rhombohedral ordered AlAs₀.₂Sb₀.₈ (R3m, No. 160), +1% uniaxial strain along [1-100] by DD-r2SCANH+SOC → theoretical band gap 1.04 eV
monoclinic Ag₃ScAs₂O₈ (C2/m, No. 12), +3% uniaxial strain along [010], other dimensions held by r2SCAN → direction-averaged optical dielectric constant 4.045, long-wavelength index of refraction (isotropic average) 2.011
trigonal In₃Pd₂ (P-3m1, No. 164), -2.4% biaxial strain in the (0001) plane by PBEsol → mean atomic volume 19.1 Å^3/atom
orthorhombic Cu₅Ag (Pmmm, No. 47) by HSEsol → mean atomic volume 12.4 Å^3/atom
Ra2ZnSO6 (Fm-3m) by PET-MAD-S 1.6 (machine-learned potential) → softest optical mode frequency at q = 0 (negative if unstable) -96.15 cm-1
trigonal Sn₂TeSe₆ (P-31m, No. 162) by PBEsol+D3(BJ) → mean atomic volume 24.2 Å^3/atom
orthorhombic Pb₃SnCaS₅ (Imm2, No. 44) by r2SCAN → mean atomic volume 25.7 Å^3/atom
tetragonal CaRb₂Cl₂Br₂ (I4/mmm, No. 139) by SCAN+rVV10 (remark: doubtful) → directional harmonic mean hole mass ⟨1/m_h*⟩⁻¹ 2.176 mₑ
tetragonal GaAgZn₂ (P4/mmm, No. 123) by PBEsol → ρλ along the c-axis 8.385 10⁻¹⁶ Ω m²
L12 Pd₃Fe, +4.5% biaxial strain in the (110) plane by r2SCAN → magnetization M 1.11 μ_B/atom [experiment: unstrained Pd3Fe (Cu3Au type, Pm-3m): saturation moment per atom 1.09 μB (0 K, ordered state)]
pyrite-type GeN₂ (Pa-3, No. 205) by HSE06 → theoretical minimum direct band gap 4.372 eV
chalcopyrite silver aluminum sulfide (I-42d, No. 122), -1.2% biaxial strain in the (110) plane by r2SCAN → theoretical band gap 2.54 eV [experiment: unstrained AgAlS2 (I-42d): band gap 3.13 eV (single crystal, room-temperature gap)]